Computed values

Mg3NSb (Pm-3m), at 6 GPa; HSE06; calculated bandgap 1.53 eV; vs lab value: Mg3NSb (Pm-3m): smallest direct gap 1.3 eV (film, 295 K, optical absorption onset)
Ti<sub>4</sub>AuAg (Cmmm, #65); HSE06; calculated bandgap 0.00 eV
BaSrZnSb2 (Cmc21); HSE06; calculated bandgap 0.82 eV
La<sub>2</sub>CCl<sub>2</sub> (P-3m1, #164), on the lattice of Gd2CCl2; HISS; calculated bandgap 1.03 eV
ScGaO3 (R-3c); HSE06; calculated bandgap 5.67 eV
As2TeSeCl2 (P-1); HSE06+D3(BJ); calculated bandgap 1.36 eV
Cu<sub>2</sub>InAlS<sub>3</sub>Se (P1, #1); r2SCAN+D3(BJ)+SOC; calculated bandgap 1.09 eV
AlB<sub>3</sub>P<sub>4</sub> (Cm, #8), +1.6% biaxial strain in the (010) plane; HSE06; calculated bandgap 1.10 eV